DFT results

crystal; space group; system; experiment; functional; V/N [Å^3/atom]
TaVGe; Fmmm, #69; -; -; HSE06; 16
A15 Nb3Ir; -; -0.5% biaxial strain parallel to (001); unstrained Nb3Ir (Pm-3n): volume 16.92 Å³/atom (diffraction); vdW-DF3-opt1; 17
BaTiF6; R-3m, #166; ε_[11-20] = +1.2%, uniaxial; -; PBEsol; 14
NaBaBO3; C2/m, #12; -; volume 13.52 Å³/atom (296 K, diffraction); r2SCAN+D3(BJ); 13